DFT results

We ran vdW-DF3-opt1 on triclinic Au<sub>6</sub>CuZn<sub>2</sub> (P-1) and found that its formation energy is -0.13 eV per atom.
When tetragonal Ag<sub>2</sub>CuS<sub>4</sub>Sn (I-4) is calculated with HSE06, the lowest Γ-point phonon frequency excluding acoustic modes (imaginary reported as negative) is 49.43 cm-1.
When MgY2ScN (P4/mmm) is calculated with PET-OMAD-S (machine-learned potential), the lowest Γ-point phonon frequency excluding acoustic modes (imaginary reported as negative) is 127.4 cm-1.
When trigonal C<sub>3</sub>Nb<sub>5</sub>W (P3m1) is calculated with PBEsol, the C44 is 87.73 GPa, the Poisson's ratio (Hill) is 0.297, the speed of sound (longitudinal, polycrystalline) is 6.588 km/s, the polycrystalline transverse sound velocity is 3.537 km/s and the θ<sub>D</sub>^el is 493.2 K.
We ran rVV10 on monoclinic NbSe<sub>8</sub>Te<sub>3</sub> (C2/m) and found that its bulk modulus B<sub>0</sub> is 35 GPa.
When BeLiVO4 (I-4) is calculated with r²SCAN+D3(BJ), the formation energy is -2.65 eV per atom.
When B4P2AsSb (Pmm2) (at 10 GPa) is calculated with GFN1-xTB (tight binding), the cell volume per atom is 12.5 A^3/atom.
We ran HSE06 on trigonal BiBr<sub>6</sub>CsSr (P312) and found that its formation energy is -1.65 eV per atom.
When tetragonal Ag<sub>4</sub>EuMg<sub>2</sub>Sr<sub>5</sub> (I4/mmm) is calculated with HSE06, the cell volume per atom is 32.9 A^3/atom.
When orthorhombic AlMo<sub>3</sub>Ni<sub>3</sub>Ti<sub>5</sub> (Cmm2) is calculated with r2SCAN, the cell volume per atom is 14.4 A^3/atom.
When orthorhombic AsIn<sub>4</sub>PSb<sub>2</sub> (Pmm2) is calculated with PBEsol, the formation energy is -0.10 eV per atom.
When orthorhombic ordered Cd<sub>0.25</sub>Mg<sub>0.75</sub>S (Pmm2) is calculated with PBEsol, the lowest Γ-point phonon frequency excluding acoustic modes (imaginary reported as negative) is 57.34 cm-1, the ⟨ε<sub>∞</sub>⟩ is 4.552 and the directionally averaged long-wavelength refractive index is 2.134.
When rock-salt SrSe (Fm-3m) (-3.6% biaxial strain in the (001) plane) is calculated with mBEEF, the cell volume per atom is 29.6 A^3/atom. In the lab, unstrained SrSe (Fm-3m) shows a volume of 30.23 Å³/atom (diffraction).
We ran SOGGA on tetragonal Ag<sub>4</sub>CaPd<sub>2</sub> (I4/mmm) and found that its formation energy is -0.19 eV per atom.
We ran PBEsol on Rh2AlSi2 (C2/m) and found that its electronic density of states near the Fermi level (within about 0.4 eV) is 0.249 states/eV per atom.
We ran PBEsol on Mg2Y3In (P-3m1) and found that its formation energy is -0.29 eV per atom.